Relaxed structures from a DFT study of InN (P63mc) with Sn on 2.78% of the In sites (8.9×10²⁰ cm⁻³); periodic array of neutral dopants, at the undoped r2SCAN lattice

They can include metastable forms, forms that only their symmetry keeps from distorting, and reference structures, such as a clean host or a free molecule. Many lattices were held, and may come from another functional.

A doped cell (35 In, 36 N and 1 Sn atoms), relaxed in r2SCAN on the undoped crystal's lattice:
72
Lattice="5.3212 -9.2165 0 -5.3212 -9.2165 0 0 0 -11.4437" pbc="T T T"
N 0 -16.386 -9.281
N -1.769 -13.315 -9.277
N 1.77 -13.316 -9.276
N -3.547 -10.237 -9.277
N 0.001 -10.241 -9.285
N 3.548 -10.237 -9.277
N -1.777 -7.172 -9.277
N 1.778 -7.172 -9.277
N 0.001 -4.097 -9.283
In 0 -14.34 -8.607
In -1.77 -11.263 -8.599
In 1.771 -11.264 -8.598
In -3.549 -8.192 -8.608
In 0.001 -8.196 -8.599
In 3.55 -8.193 -8.608
In -1.771 -5.12 -8.598
In 1.772 -5.12 -8.597
In 0.001 -2.051 -8.597
N 0.001 -14.404 -6.399
N -1.771 -11.264 -6.425
N 1.773 -11.264 -6.424
N -3.604 -8.16 -6.4
N 0.001 -8.195 -6.425
N 3.606 -8.16 -6.399
N -1.774 -5.121 -6.427
N 1.775 -5.121 -6.427
N 0 -2.047 -6.426
Sn 0.001 -16.386 -5.731
In -1.789 -13.309 -5.725
In 1.79 -13.309 -5.725
In -3.551 -10.257 -5.725
In 3.552 -10.256 -5.724
In 0 -10.241 -5.721
In -1.762 -7.157 -5.725
In 1.763 -7.157 -5.725
In 0 -4.097 -5.73
N 0.001 -16.386 -3.637
N -1.773 -13.315 -3.563
N 1.775 -13.315 -3.563
N -3.548 -10.241 -3.563
N 0.001 -10.241 -3.556
N 3.55 -10.241 -3.563
N -1.774 -7.168 -3.563
N 1.776 -7.168 -3.564
N 0.001 -4.097 -3.562
In 0.001 -14.322 -2.87
In -1.772 -11.265 -2.864
In 1.774 -11.265 -2.864
In -3.533 -8.201 -2.87
In 0.001 -8.194 -2.864
In 3.535 -8.2 -2.87
In -1.77 -5.119 -2.862
In 1.772 -5.119 -2.863
In 0.001 -2.052 -2.863
N 0.001 -14.343 -0.709
N -1.774 -11.266 -0.696
N 1.776 -11.266 -0.697
N -3.552 -8.19 -0.709
N 0.001 -8.191 -0.697
N 3.553 -8.19 -0.709
N -1.774 -5.121 -0.696
N 1.775 -5.122 -0.696
N 0.001 -2.048 -0.696
In 0.001 -16.385 -0.009
In -1.773 -13.314 -0.009
In 1.774 -13.314 -0.008
In -3.547 -10.241 -0.009
In 0.001 -10.241 -0.011
In 3.549 -10.241 -0.009
In -1.773 -7.169 -0.01
In 1.775 -7.169 -0.009
In 0.001 -4.097 -0.009
